Calculated properties

With SevenNet-l3i5 (machine-learned potential), we obtain for magnesium fluoride (space group No. 60) a V/N of 11.2 Å³/atom. In experiments on MgF2 (P42/mnm), the volume is 10.88 Å³/atom (diffraction).

Calculations on a Pb substitutional on Ge (site 2 of 2) in BeZnGe₂N₄ (space group No. 82) (1 in 10) with DD-r2SCANH yield a calculated max. energy gap near E_F of 3.594 eV and a calculated HOMO-LUMO gap of 3.594 eV.

Calculations on a Ga substitutional on Mg (6-fold site) in magnesium orthosilicate (space group No. 36) (1 in 12) with HSE06 yield a calculated max. energy gap near E_F of 4.014 eV, a calculated HOMO-LUMO gap of 1.123 eV, a cell spin magnetic moment of 1 μ_B and a largest atomic spin magnetic moment of 0.241 μ_B. Experiment gives undoped Mg2SiO4 (forsterite, Pnma) an optical gap of 7.5 eV (single crystal, onset of absorption, possibly excitonic, band gap may be higher, optical transmission).

With HSE06, we obtain for Pd substituting for Ti in rock-salt TiN (space group Fm-3m) (1 in 27) a DOS within ~0.4 eV of E_F of 0.257 states/eV per atom.